DFT results

Compound & Symmetry & Case & measured & Theory & Remark & Result \\
\hline
BaPtAuBi₂ & P2₁/m & (010)-oriented surface, 9.8 Å film & - & HSE06 & doubtful: it includes the strain energy of another functional's geometry & surface energy 0.57 J/m² \\
Au3Cu & P63/mmc & (0001) surface, 11.7 Å film & - & PBEsol & - & surface energy 1.03 J/m² \\
ZrNi₃Ge₂Si₂ & Pm & neutral silicon antisite on the germanium site (Si_Ge) (6-fold site), 32-atom cell, from the pure elements & - & HSE06 & doubtful: it includes the strain energy of another functional's geometry & formation energy -0.56 eV \\
Ag2W2O7 & P-1 & V substituting for W (5-fold site), 1 in 8 & - & PBEsol & - & substitution energy 0.50 eV \\
Fr2PdBr6 & Fm-3m & Cu substituting for Pd, 1 in 4 & - & HLE16 & - & largest spin moment on one atom 0.403 μB \\
Cu₃Al₄ & R3̄m & (112̄0)-oriented surface, 4.2 Å film & - & PBEsol & - & surface energy 1.40 J/m² \\
RuCoCu₂Al₆ & P3m1 & (112̄0)-oriented surface, 6.1 Å film & - & HSE06 & - & work function 4.64 eV \\
Y₃RhGe₃ & P1̄ & - & - & HSE12s & - & density of states within about 0.4 eV of the Fermi level 0.442 states/eV per atom \\
Cs2ThI6 & Fm-3m & - & - & PBEsol & - & mean electron effective mass 0.94 electron masses \\
KCaAs & P4/nmm & (100)-oriented surface, 7.6 Å film & - & HSE06 & - & calculated smallest direct gap 1.328 eV \\
MgSnAt4 & C2/m & - & - & LDA & doubtful & mean electron effective mass 0.23 electron masses \\
BaRhPd₂Ga₄ & R3̄m & (112̄0)-oriented surface, 4.2 Å film & - & PBEsol & - & surface energy 1.07 J/m² \\
Sr2AsI & R-3m & (11-20) surface, 18.2 Å film & - & LDA & - & electron affinity 2.75 eV \\
CuGe₂P₃ & Imm2 & neutral phosphorus self-interstitial (Pᵢ), 30-atom cell, from the pure elements & - & r2SCAN & - & formation energy 3.12 eV \\
RbNa₂Bi & Fm3̄m & (110)-oriented surface, 14.1 Å film & - & r2SCAN & - & calculated band gap 0.28 eV \\
IrBiO4 & P-1 & neutral Ir-on-Bi antisite, 36-atom cell & - & HSE06 & - & density of states within about 0.4 eV of the Fermi level 0.322 states/eV per atom \\
Ti₂RuRh & Fm3̄m & neutral hydrogen at an interstitial site (Hᵢ), 32-atom cell & - & r2SCAN & - & largest shift of a host atom 0.315 Å \\
Sn₂Te₂Se & R3̄m & two-dimensional (2D) nanosheet, 2 layers & - & r2SCAN+rVV10 & - & mean distance to the nearest neighbour 2.934 Å; height between the outermost atoms 16.71 Å; mean spacing of the layers 9.868 Å \\
TiNb₂V₂B₆ & Cmmm & tantalum-on-niobium substitution (Ta_Nb), 1 in 8 & - & OFR2 & - & density of states within about 0.4 eV of the Fermi level 0.261 states/eV per atom \\
B₄PAs₂Sb & R3m & - & - & LDA & - & calculated band gap 0.59 eV \\
Sc₂V₂AsP₃O₁₆ & Cm & - & - & r2SCAN & - & volume 11.5 Å³ per atom \\
RhSbSe₄ & C2/m & two-dimensional (2D) nanosheet, 3 layers & - & rVV10 & - & electron affinity 5.16 eV \\
Bi4Se7S & Cm & - & - & r2SCAN+rVV10 & doubtful: it includes the strain energy of another functional's geometry & energy of mixing from BiSe2 and BiS2 in the C2/m structure 2.772 meV/atom \\
CsPb₂Cl₅ & Immm & - & CsPb2Cl5 (I4/mcm): volume = 30.19 Å³/atom (223 K, diffraction) & PET-OMAD-S+D3(BJ) (machine-learned potential) & - & volume 28.8 Å³ per atom \\